Calculated properties

With HSE06, we obtain for Ca4La4Sb3As [Amm2, #38] a density of states within about 0.4 eV of the Fermi level of 0.497 states/eV per atom.

When unstrained Mn5Ge3 (hexagonal D8_8 Mn5Si3-type, P63/mcm) is measured, the ordered moment is 2.6 μB (for Mn, magnetometry). Calculations on hexagonal Mn5Ge3 [P6_3/mcm, #193] (ε_biax = +2.4% in the (0001) plane) with r2SCAN yield a density of states within about 0.4 eV of the Fermi level of 0.423 states/eV per atom, a spin polarisation near the Fermi level of -20.97 % and a largest spin moment on one atom of 3.448 μB.

With HSE06, we obtain for Nb4Co3Ni3Cu2 [Pm] (remark: doubtful: the cells may differ in a second way, such as a distortion that only some of them made, so their differences needn't come from the stated change) a density of states within about 0.4 eV of the Fermi level of 0.786 states/eV per atom.

With r2SCAN, we obtain for Ge10Sn3SiC2 [Cm, #8] (+3.6% uniaxial deformation along [010], cell otherwise fixed) a density of states within about 0.4 eV of the Fermi level of 0.153 states/eV per atom, an energy relative to the unstrained cell of 11.00 meV/atom and a uniaxial stress, positive in tension of 4.518 GPa.

Calculations on Nb4MoSi3C8 [P3m1, #156] (ε_biax = -1.6% in the (0001) plane) with HSE06 yield a density of states within about 0.4 eV of the Fermi level of 0.334 states/eV per atom.

With BLYP, we obtain for SrCaPd2CuGe3 [P1, #1] (+2% uniaxial deformation along [001], cell otherwise fixed) a density of states within about 0.4 eV of the Fermi level of 0.562 states/eV per atom.

Calculations on Au2SnSb [Fd-3m, #227] with MS-PBEl (remark: doubtful: the k-mesh, or the interpolation on it, may be too coarse) yield a density of states within about 0.4 eV of the Fermi level of 0.411 states/eV per atom.

With r2SCAN, we obtain for Y4GeBiSe2 [Imma, #74] (at 0.5 gigapascals) a density of states within about 0.4 eV of the Fermi level of 0.268 states/eV per atom.